First-principles data

| Formula | Space group | Case | Theory | Remark | Result | experiment |
|---|---|---|---|---|---|---|
| MnZn | Pm-3m | (110) surface, 8.3 Å film | PBEsol | - | surface energy γ 1.86 J m⁻² | - |
| InCr3O4Cl4 | Fmm2 | - | rev-vdW-DF2 | - | formation energy from the elements -1.65 eV per atom | - |
| hcp Hf | - | neutral H in an interstitial position, supercell size: 36 atoms | PBE | - | DOS within ~0.4 eV of EF 0.876 states/eV per atom | - |
| Ge | - | - | PET-OMat-S (machine-learned potential) | - | bulk modulus B 56 GPa | bulk modulus = 76.8 GPa |
| YPtZn | I4mm | - | PBEsol | - | lattice parameter a 3.513 Å; unit-cell parameter c 9.046 Å | - |
| ScInGa2O6 | P-3m1 | (10-10) surface, 11.5 Å film | SevenNet-0 (machine-learned potential) | - | surface energy γ 0.88 J m⁻² | - |
| Ga2TeS | P-6m2 | under +1.5% of biaxial strain in the (0001) plane (on the ordered crystal's own axes) | r²SCAN+D3(BJ) | - | computed E_gap (HOMO-LUMO) 0.171 eV | - |
| RbInS2 | I4/mcm | neutral missing S atom, supercell size: 32 atoms | r2SCAN | - | mean outward NN displacement Δr around the defect -0.196 Å; largest displacement of a host atom 0.239 Å | - |
| β-GaS | P63/mmc | free-standing 2D crystal, 3-layer | LDA | - | conduction band minimum below the vacuum level 4.10 eV | - |
| NiSi | Pmmn | (100) surface, 5.9 Å film | PBEsol | - | DOS within ~0.2 eV of EF 0.357 states/eV per atom | - |
| MgTiO3 | - | O-site As in a sheet, on 1 of 18 sublattice sites | WC | - | net magnetic moment of the simulation cell (spin only) 1 μB; maximum atom-resolved spin moment 0.291 μB | - |
| HfTiN2 | P4/mmm | - | PBEsol | - | DOS within ~0.2 eV of EF 0.393 states/eV per atom; mean Fermi speed 7.633 10⁵ m/s | - |
| KNaSe | F-43m | - | r2SCAN | - | mean atomic volume 32.5 Å^3/atom | KNaSe (Pnma): volume = 28.00 Å³/atom (diffraction) |
| Zn2SiO4 | Pbam | - | PBE+D3(BJ) | doubtful: it includes the strain energy of another functional's geometry | formation energy from the elements -1.92 eV per atom | Zn2SiO4 (R-3): formation enthalpy = -1636.7 kJ/mol (298 K) |
| gamma-TaNO | - | - | PBEsol | doubtful: it includes the strain energy of another functional's geometry | formation energy from the elements -1.99 eV per atom | - |
| NiH | Fm-3m | (001) surface, 11.2 Å film | PBE | - | film thickness measured between the outermost atomic centers 9.624 Å; shortest interatomic contact 1.770 Å | - |
| LiPtGa2 | Fm-3m | Zn substituting for Ga, 1 in 16 | PBE | - | DOS within ~0.4 eV of EF 0.228 states/eV per atom | - |
| GaAl2As3(010) surface | Imm2 | 12.2 Å slab | LDA | - | ionization energy 5.33 eV | - |
| TiTa2Nb2N5 | C2/m | (100) surface, 3.5 Å film | PBE | doubtful: it includes the strain energy of another functional's geometry | surface energy γ 1.67 J m⁻² | - |
| Pb2SnGeCl8 | Pm | - | PBE | doubtful: the cell and its end members may not have kept one structure | E_mix (ref. PbSnCl4 and PbGeCl4, both Pmn21) 4.731 meV/atom | - |
| Nb2WTaMo | Amm2 | - | r2SCAN | - | mean nearest-neighbour (NN) distance of tantalum for a coordination number of 8 2.808 Å | - |
| RbNaH2O2 | Pm | Rb-site Cs, on 1 of 6 sublattice sites | revPBE+D3(BJ) | doubtful: it includes the strain energy of another functional's geometry | substitutional energy 0.21 eV | - |
| InGa2As3(010) surface | Cmc21 | 7.1 Å slab | r2SCAN | - | conduction band minimum below the vacuum level 3.80 eV | - |
| Ta3MoCo2 | Fmm2 | - | PBE | - | formation energy from the elements -0.19 eV per atom | - |
| Ga4AlB3N4As4 | P3m1 | - | PBE | - | computed band gap 0.00 eV | - |
| PbAl2O4 | Ama2 | - | HSEsol | - | computed max. energy gap near EF 5.107 eV; computed E_gap (HOMO-LUMO) 5.107 eV | - |
| YSc4N5 | C2/m | - | RPBE | - | computed E_gap (HOMO-LUMO) 0.065 eV | - |
| TaSSe | P3m1 | P substituting for Se (site 4 of 4), 1 in 12 | PET-OMAD-S (machine-learned potential) | doubtful: it includes the strain energy of another functional's geometry | substitutional energy 1.48 eV | - |
| GeSiO4 | P21/c | Ag substituting for Si, 1 in 6 | PBE | - | net magnetic moment of the simulation cell (spin only) 1 μB; maximum atom-resolved spin moment 0.369 μB | - |
| SrCd | Pm-3m | (110) surface, 16.9 Å film | WC | - | DOS within ~0.2 eV of EF 0.885 states/eV per atom | - |
| zinc-blende SiC | - | neutral C antisite on the Si site, supercell size: 54 atoms | vdW-DF-C09 | - | computed max. energy gap near EF 1.306 eV; computed E_gap (HOMO-LUMO) 1.306 eV | undoped SiC (β (cubic, 3C), F-43m): band gap = 2.3 eV |
| HfZrO4 | P-4m2 | neutral missing Hf atom, supercell size: 24 atoms | r2SCAN | - | net magnetic moment of the simulation cell (spin only) 4 μB; maximum atom-resolved spin moment 0.678 μB | - |